Simulation summary

## Ga4SbAs3 in Cm, #8, +3% [001] uniaxial strain, lateral dimensions fixed
N12 results
energy relative to the unstrained structure: 7.113 meV/atom
uniaxial stress σ (positive in tension): 3.334 GPa

## V2MgO4 in I41/amd, #141, 5 GPa
HSE06 results
remark: doubtful: differences from other cells or methods may come from unequal k-meshes, smearings or other settings
highest spin moment of any atom: 1.473 μ_B
measured: V2MgO4 (I41/amd) at ambient pressure: ordered moment = 0.7 μB (for V, neutron diffraction)

## Ni6CoSi7 in P4/mmm
PBEsol results
density of states within about 0.4 eV of the Fermi energy: 0.380 states/eV per atom

## Ta2AlYO8 in I-4, #82
HSE06 results
ρ: 7.817 g/cc
average distance from each atom to its closest neighbor: 1.892 Å
lattice constant a: 4.965 Å
c-axis lattice parameter: 10.44 Å
average nearest-neighbor distance at the 8-coordinate Al site: 2.266 Å

## In3Cr2Hf3 in Immm, #71, FM
vdW-DF-cx results
net spin moment: 0.51 Bohr magnetons per atom

## In3AlN3P in P3m1
PET-OMat-S (machine-learned potential) results
volume per atom: 16.8 Å³ per atom

## GaNiTa in Cmcm, #63
SevenNet-l3i5 (machine-learned potential) results
Debye temperature (elastic): 222.5 K

## Al2ScN3 in Amm2, #38
SCAN results
calculated electronic band gap: 2.47 eV